Crystal, Symmetry, Case, Functional, Remark, Result, lab value
NbPt2Zn, I4/mmm, -, DFT (r2SCAN), the magnetic order is undecided, largest local moment 0.37 Bohr magnetons; magnetisation μ0M 0.14 T; absolute spin polarisation at the Fermi level 5 %; ferromagnetic stabilization energy relative to the lowest competing magnetic order 3 meV per magnetic atom, -
Ba2CuO2I, P2_1/m, -, r2SCAN+rVV10, -, average volume per atom 27.9 Å³ per atom, volume 28.10 Å³/atom (diffraction)
Y16Zr15TiO56, R-3m, -, DFT (r2SCAN), -, magnetic moment per atom 0.00 μB per atom, -
defect chalcopyrite mercury gallium selenide, -, "V_Ga^0, gallium chemical potential at its upper limit", DFT (r2SCAN), -, formation energy E_f 3.58 eV, -
Ba5Pd3(110), C2/m, -, DFT (r2SCAN), -, energy of hydrogen adsorption with the regularized-restored SCAN (r²SCAN) functional -0.60 eV; energy of oxygen adsorption with the regularized-restored SCAN (r²SCAN) functional -2.54 eV; r2SCAN-calculated ΔΔE_ads(H − O) 1.95 eV, -
HfZr2C2, C2/c, -, DFT (r2SCAN), -, D_calc 8.26 g/cc; energy above the lowest-energy combination of other phases 54 meV per atom; cohesion energy 7.44 eV/atom; density of states at the Fermi level 0.45 per eV per atom, -
Sc5Si4, P4_12_12, -, DFT (r2SCAN), -, bulk modulus B 96 GPa, -
ScZrN2(110), P4/mmm, -, the study of adsorption in HSE06+D4 (starting from r2SCAN's structures), -, H adsorption energy (HSE06+D4) -0.02 eV; Cl adsorption energy (HSE06+D4) -2.22 eV; ΔE_H* − ΔE_Cl* at the HSE06-D4 level 2.20 eV, -
Zn2HfO4, C2/m, interstitial Al, "the study of a defect (r2SCAN, against HSE06's band edges, with one trapped carrier's self-interaction removed)", -, "ΔEf of the defect at midgap under optimal growth conditions for its formation 0.25 eV; ΔEf of the interstitial (EF at mid-gap, μ of the pure element) -3.34 eV", -
NaCa2Cl5, Cmcm, -, r2SCAN+rVV10, -, formation energy per atom -2.59 eV/atom, -
Fe7Al(001), I4/mmm, -, DFT (r2SCAN), -, surface energy σ 2.18 J/m^2, -
Sr3SiO5 (tristrontium silicate), I4/mcm, -, DFT (r2SCAN), -, rigidity modulus 57 GPa; Young's modulus (Y) 142 GPa, -
Ca3Sc4O9, R3, -, DFT (r2SCAN), -, formation energy per atom -3.55 eV/atom, -
Hg2TeBr3, P21/c, -, r2SCAN+D4, -, average volume per atom 31.5 Å³ per atom, -
NaInTe2, I4/mcm, "V_In^0, indium chemical potential at its upper limit", r2SCAN+rVV10, -, formation energy E_f 3.16 eV, -
Ta5Ga2C3, R-3m, (0001) surface, DFT (r2SCAN), -, surface energy σ 2.51 J/m^2, -
NiFe2Se4, C2/m, -, DFT (r2SCAN), -, D_calc 6.25 g/cc; energy above the lowest-energy combination of other phases 98 meV per atom; cohesion energy 3.75 eV/atom; density of states at the Fermi level 0.36 per eV per atom, -
LiW11Mo4, Pm, ISPIN = 1, DFT (r2SCAN), -, formation energy per atom 0.12 eV/atom, -
Cd3ZnTe4, I-42m, -, DFT (r2SCAN), -, magnetic moment per atom 0.00 μB per atom, -
NaCaAlF6, P-31c, -, DFT (r2SCAN), -, formation energy per atom -3.81 eV/atom, -
Mg2Ga2O5, Ima2, -, r2SCAN+rVV10, -, calculated min. direct gap 2.70 eV, -
CoGa2O4 (cobalt gallate), Fd-3m, -, DFT (r2SCAN), -, average volume per atom 10.4 Å³ per atom, -
FeSi-type osmium monosilicide, -, -, DFT (r2SCAN), -, magnetic moment per atom 0.00 μB per atom, -
Li2AuSb, F-43m, compare: elements, DFT (PBEsol), -, PBEsol band gap 0.00 eV, -
tetragonal WSi2, I4/mmm, -, DFT (r2SCAN), -, bulk modulus B 235 GPa, bulk modulus 222 GPa
LaNiAu2, Cmcm, -, DFT (r2SCAN), -, formation energy per atom -0.62 eV/atom, -
Mg36FeIr17, P4/mmm, -, DFT (r2SCAN), the magnetic order is undecided, largest local moment 3.16 Bohr magnetons; magnetisation μ0M 0.00 T; absolute spin polarisation at the Fermi level 0.00 %; ferromagnetic stabilization energy relative to the lowest competing magnetic order -2 meV per magnetic atom, -
hexagonal InGaO3, -, V_O^0, DFT (r2SCAN), -, vacancy-induced Δμ_tot 0.00 Bohr magnetons, -
Rh4GeAs3, Pm, -, DFT (r2SCAN), -, D_calc 9.53 g/cc; energy above the lowest-energy combination of other phases 7 meV per atom; cohesion energy 4.85 eV/atom; density of states at the Fermi level 0.40 per eV per atom, -
SrNiZn, Pnma, -, DFT (r2SCAN), -, fraction of the Wulff shape covered by the predominant {hkl} family 51 %; Wulff shape flatness 1.02, -
Y7Al24TiO48, C2, -, DFT (r2SCAN), -, formation energy per atom -3.41 eV/atom, -
Rh3SnB, P4/mbm, -, "r2SCAN, quasi-harmonic to first order", -, αV/3 at 300 K (r2SCAN) 9.4 ppm/K; r²SCAN mean coefficient of linear thermal expansion (CLTE) between 300 and 1000 K 10.2 ppm/K; r2SCAN Grüneisen parameter γ at 300 K 2.26; r2SCAN thermal pressure coefficient at 300 K 5.95 MPa/K, -